{"compound": "monoclinic Br2OS", "space_group": "P21/m", "method": "v2-sregTM", "CBM effective mass [mₑ]": 1.97}
{"compound": "rhombohedral Hf-Mo compound Hf4Mo", "space_group": "R-3m", "system": "cell parameters taken from Ta4Mo", "method": "r2SCAN", "stiffness matrix element C33 [GPa]": 360.0, "stiffness matrix element C44 [GPa]": 63.74, "Poisson's ratio from the Hill-averaged bulk and shear moduli": 0.349, "longitudinal wave speed cL in a polycrystal [km/s]": 4.469, "aggregate shear-wave velocity VS [km/s]": 2.151, "Debye temperature from elastic constants [K]": 277.5}
{"compound": "monoclinic GeLi4S6Si", "space_group": "Cm", "method": "HSE06", "cell length a [Å]": 6.736, "cell parameter along the b axis [Å]": 11.45, "unit-cell parameter c [Å]": 6.734, "calculated density [g/cm³]": 2.260, "average nearest-neighbor distance [Å]": 2.214, "β angle of the conventional unit cell [deg]": 114.8}
{"compound": "orthorhombic Pt-Sn compound Pt3Sn", "space_group": "Pmmn", "experimental value": "Pt3Sn (Pm-3m): volume = 16.00 Å³/atom (diffraction)", "method": "MACE-MPA-0 (machine-learned potential)", "V/N [Å^3/atom]": 16.8}
{"compound": "cubic molybdenum zinc oxide (Mo2ZnO4)", "space_group": "Fd-3m", "system": "-0.75% [110] uniaxial strain", "method": "r2SCAN", "V/N [Å^3/atom]": 11.1}
{"compound": "orthorhombic Hf-Co-Cu-Au compound Hf6Co4Cu5Au", "space_group": "Amm2", "system": "-1.6% [001] uniaxial strain", "method": "r²SCAN+rVV10", "density of states within about 0.4 eV of the Fermi energy [states/eV per atom]": 0.694, "ΔE vs. the undeformed cell [meV per atom]": 1.981, "uniaxial stress (+ tensile, − compressive) [GPa]": -2.307}
{"compound": "triclinic Al3Co3Li3Nb2Ta", "space_group": "P1", "method": "LDA", "remark": "doubtful: it includes the strain energy of another functional's geometry", "enthalpy of formation [eV per atom]": -0.22}
{"compound": "tetragonal cobalt nickel silicide (Co3Ni2Si5)", "space_group": "P4/mmm", "method": "HSE06", "remark": "without LO-TO splitting", "highest-frequency Γ mode without LO–TO splitting [1/cm]": 441}
{"compound": "hexagonal Sr-Ir-Ga compound SrIr3Ga2", "space_group": "P6/mmm", "system": "+2.25% shear deformation between [1-100] and [11-20]", "method": "r2SCAN", "ΔE vs. the undeformed cell [meV per atom]": 2.374, "shear stress component [GPa]": 1.881}
{"compound": "monoclinic C2H9N4O4As", "space_group": "Cc", "method": "rVV10", "V/N [Å^3/atom]": 9.3}
{"compound": "MnRhCoGe", "space_group": "F-43m", "method": "MACE-MPA-0 (machine-learned potential)", "G_VRH [GPa]": 53.15, "Hill-averaged Young's modulus [GPa]": 146.7, "stiffness matrix element C11 [GPa]": 235.4, "stiffness matrix element C12 [GPa]": 188.9, "stiffness matrix element C44 [GPa]": 91.61, "Poisson's ratio from the Hill-averaged bulk and shear moduli": 0.380}
{"compound": "ZnTi2Te4", "space_group": "C2/m", "method": "PBEsol", "enthalpy of formation [eV per atom]": -0.57}
{"compound": "trigonal bismuth selenide (Bi2Se3)", "space_group": "P-3m1", "experimental value": "Bi2Se3 (R-3m): Young's modulus = 70 GPa (360 nm film on c-plane sapphire, nanoindentation)", "method": "r²SCAN+D3(BJ)", "G_VRH [GPa]": 16.15, "Hill-averaged Young's modulus [GPa]": 41.66, "stiffness matrix element C11 [GPa]": 77.21, "stiffness matrix element C12 [GPa]": 26.58, "stiffness matrix element C13 [GPa]": 17.83}
{"compound": "tetragonal Rh-Au-Cd-In compound RhAuCd2In2", "space_group": "P4/mmm", "method": "HSE06", "calculated Eg [eV]": 0.00}
{"compound": "rhombohedral sodium lutetium niobium oxide (NaLu2NbO6)", "space_group": "R3", "system": "R3 site ordering, fraction of unlike pairs = 100%", "method": "HSE06", "calculated Eg [eV]": 5.53}
{"compound": "cubic cadmium zirconium oxide (Cd6ZrO8)", "space_group": "Fm-3m", "system": "under an applied pressure of 2 GPa", "method": "PBEsol", "V/N [Å^3/atom]": 13.6}